Calculated properties

With DFT-r2SCAN, we obtain for Y6ZrN6F2 (R-3m, #166) a mass per unit volume of 5.88 g/cm^3, a decomposition energy ΔEd (compound minus competing phases) of 25 meV per atom, an atomisation energy per atom of 6.41 eV atom⁻¹ and an electronic density of states at the Fermi level N(EF) of 0.18 per eV per atom.
With DFT-r2SCAN, we obtain for AgVF6 (silver vanadium fluoride) (P21/m, #11) (no spin) a heat of formation of -2.5 eV atom⁻¹.
With r2SCAN for the defects, against the other code's G0W0 band edges, we obtain for Sc2Si2O7 (P41212) a p-type limit of EF − EV(G0W0) of 2.61 eV.
With DFT-r2SCAN, we obtain for Bi2O3 (bismuth oxide) (P63mc, #186) a magnetic moment per atom of 0.0 Bohr magnetons per atom.
Calculations on LuTe2 (lutetium telluride) (P-3m1, #164) with vdW-DF-cx yield a heat of formation of -0.9 eV atom⁻¹.
With r2SCAN+rVV10, we obtain for Pb14GdAgS16 (lead gadolinium silver sulfide) (R-3m, #166) (remark: the magnetic order is undecided) a magnetic moment per atom of 0.2 Bohr magnetons per atom.
Calculations on a neutral O vacancy in Ac5Rh2O12 (C2/m) (O-rich) with DFT-r2SCAN yield a defect formation enthalpy ΔHf of 2.5 eV.
With r2SCAN+rVV10, we obtain for CdBe3S4 (I-42m) a mass per unit volume of 3.35 g/cm^3, a decomposition energy ΔEd (compound minus competing phases) of 65 meV per atom and an atomisation energy per atom of 4.22 eV atom⁻¹.
With band alignment in G0W0 (on r2SCAN's bands), we obtain for the (11-1) GaAsO4 surface (P21/c, #14) a G0W0 ionization potential of 9.63 eV and a G0W0 electron affinity of the most stable surface of 5.82 eV.
With DFT-r2SCAN, we obtain for LaAl4 (Imma) a shear elastic modulus of 50 GPa and an E-modulus of 122 GPa.
Calculations on VW (Fd-3m) with DFT-PBEsol yield a cell volume per atom of 14 Å^3/atom.
With DFT-r2SCAN, we obtain for the (100) surface of Be2SnSiAs4 (Pc) a surface formation energy of 0.8 J/m².
With DFT-r2SCAN, we obtain for NaPt8 (C2/m) a cell volume per atom of 15 Å^3/atom.
Calculations on the (210) MnP-type RhAs surface with r2SCAN+rVV10 yield a surface formation energy of 1.2 J/m².
Experimentally, SnSe (Pnma) has a density of 6.18 g/cm³ (theoretical (fully dense) density) and a cohesive energy of 619 kJ/mol, or 3.21 eV per atom (heats of formation). With r2SCAN+rVV10, we obtain for α-SnSe (Pnma, #62) a mass per unit volume of 6.04 g/cm^3, a decomposition energy ΔEd (compound minus competing phases) of -91 meV per atom and an atomisation energy per atom of 3.56 eV atom⁻¹.
When NiCr2O4 (I41/amd) is measured, the volume is 10.22 Å³/atom (200 K, diffraction). Calculations on NiCr2O4 (nickel chromium oxide) (Imma, #74) with r2SCAN+U yield a cell volume per atom of 10 Å^3/atom.